Crystal	Space group	System	Theory	Remark	Result	lab value
In6NP3As2	Cm, no. 8	-	r2SCAN	-	formation energy from the elements -0.23 eV per atom	-
Ni2AgSb4	C2/m, no. 12	-	PBEsol	-	near-Fermi-level density of states (DOS, window half-width ≈ 0.4 eV) 0.393 states/eV per atom	-
SrLa2	-	thin film exposing the (110) face, approximately 8 Å thick, with Ba on the outermost Sr sites	PBEsol	-	electron work function 2.57 eV	-
Cd2Hg8S5Se5	Cm	-	r²SCAN+D4	doubtful: it includes the strain energy of another functional's geometry	formation energy from the elements -0.35 eV per atom	-
ScMoO2	R-3m, no. 166	(11-20) slab, t_film = 6.0 Å	HSE06	-	E_vac − E_VBM 1.87 eV	-
WPdNi6	P4/mmm, no. 123	neutral nickel vacancy (next to 8 Ni and 4 Pd), cell size N_atoms = 32	PBEsol	doubtful	M_tot per cell 1.256 Bohr magnetons	-
AgAuS2	P-1, no. 2	cadmium incorporated on the silver sublattice, 1 in every 9 substituted	r2SCAN	-	calculated E_gap (HOMO-LUMO) 0.000 eV	-
Bi2Fe4O9	Pbam	F substituting for O (site 3 of 4), 1 in 18	r²SCAN+rVV10	not the ground state	M_tot per cell 39 Bohr magnetons; largest atomic spin magnetic moment 3.986 Bohr magnetons	-
La6P5S	C2/m, no. 12	(0 1 0) slab, t_film = 18.9 Å	r²SCAN+D4	-	specific surface energy 1.51 J/m²	-
BaIn2O4	P21/m, no. 11	-	RS-DDH+SOC	-	calculated largest E_g near the Fermi energy 4.465 eV; calculated E_gap (HOMO-LUMO) 4.465 eV	BaIn2O4 (monoclinic, P21/c): band gap = 2.8 eV (powder, diffuse reflectance)
Sc3PdCu8	P3m1, no. 156	neutral palladium-on-scandium antisite (next to 12 Cu and 4 Sc), cell size N_atoms = 36	HISS	-	near-Fermi-level density of states (DOS, window half-width ≈ 0.4 eV) 0.423 states/eV per atom	-
Zr2Si	I4/mmm	(100) surface, 9.7 Å film	HSE06	-	electron work function 3.54 eV	-